Calculated properties

PbSnSeTe (11-20) (R3m, no. 160) (8.7 Å thick) was studied in HSEsol, where its calculated band gap equals 1.14 eV.
Within revTPSS, Ga2AlAsSb2 (100) (Imm2, no. 44) (8.6 Å thick) is found to have a calculated band gap of 0.55 eV.
Within HSE06@PBE, zinc-blende ZnS (F-43m) is found to have a calculated band gap of 3.40 eV. Measurements on it find a band gap of 3.68 eV (zinc blende, direct, bulk).
Within HSE06@PBE, a 2D sheet of ε-GaTe (3 layers thick) is found to have a calculated band gap of 1.10 eV. In experiments on GaTe (C2/m), the band gap is 1.67 eV (nanostructure, 4 layers, room-temperature photoluminescence peak).
CdI2-type TiTe2 was studied in optB86b-vdW, where its calculated band gap equals 0.00 eV. In experiments on TiTe2 (P-3m1), the band gap is 0 eV (metallic, no gap).
YScSi2O7 (C2, no. 5) was studied in HSE06 hybrid DFT, where its calculated band gap equals 6.63 eV.
GeSiO4 (C2, no. 5) was studied in rSCAN, where its calculated band gap equals 4.63 eV.
t-ZrO2 (100) (10.8 Å thick) was studied in DFT (PBE), where its calculated band gap equals 3.54 eV. In the lab, bulk ZrO2 (tetragonal, P42/nmc) shows a band gap of 5.8 eV.
Within DFT-LDA, the (010) surface of Sb4Se3Te3 (C2/m) (4.1 Å film) is found to have a calculated band gap of 1.24 eV. When bulk Sb2Se1.5Te1.5 (alloy) is measured, the optical gap is 0.09 eV (optical properties).
Within r2SCAN0, HfTiO4 (Pmc21, no. 26) is found to have a calculated band gap of 5.46 eV. Measurements on HfTiO4 (orthorhombic, Pbcn) find an optical gap of 3.42 eV (film, annealed, indirect allowed transition, XPS Hf:Ti 0.38:0.62, optical absorption).
BaZnF4 (Cmc21) was studied in RPBE, where its calculated band gap equals 5.37 eV.
Within DFT (PBEsol), Sn2GeSiO8 (I-4, no. 82) is found to have a calculated band gap of 1.59 eV.
Within HSE06@PBE, CdHfO3 (R3c) is found to have a calculated band gap of 4.02 eV.
Within DFT (PBEsol), Ta3NbC4 (010) (C2/m, no. 12) (4.7 Å thick) is found to have a calculated band gap of 0.00 eV.
Within DFT (PBE), rutile TiO2 (100) (P42/mnm, no. 136) (11.5 Å thick) is found to have a calculated band gap of 2.11 eV. Experiment gives bulk TiO2 (rutile, P42/mnm) a band gap of 3.1 eV.
zinc-blende BSb was studied in GW (G0W0@PBE), where its calculated band gap equals 1.02 eV.
A 2D sheet of alpha-Bi2Se3 (2 layers thick) was studied in HSE06@PBE, where its calculated band gap equals 0.85 eV. In experiments on Bi2Se3 (tetradymite-type layered, R-3m), the optical gap is 0.82 eV (few layers, film, 2 layers, optical absorption).
A (001) surface slab of SiO2 (approximately 9 Å thick, with S on the outermost O sites) was studied in HSE06@PBE, where its calculated band gap equals 4.20 eV.
Within PBE0@PBE, Rb2SnO2 (P212121, no. 19) is found to have a calculated band gap of 3.78 eV.
Within HSEsol, Tl6TaNbSe8 (P-43m, no. 215) is found to have a calculated band gap of 2.83 eV.
Within HSE06@PBE, SnHfO4 (100) (Cmmm, no. 65) (13.5 Å thick) is found to have a calculated band gap of 3.18 eV.
Within WC, NaYF4 (R-3m, no. 166) is found to have a calculated band gap of 7.12 eV.
Within PBE0@PBE, the (110) surface of zinc-blende SnC (F-43m) (7.1 Å film, hydrogen-capped) is found to have a calculated band gap of 3.58 eV.
L12 Ni3Fe (111) (6.0 Å thick) was studied in DFT (PBE), where its calculated band gap equals 0.00 eV.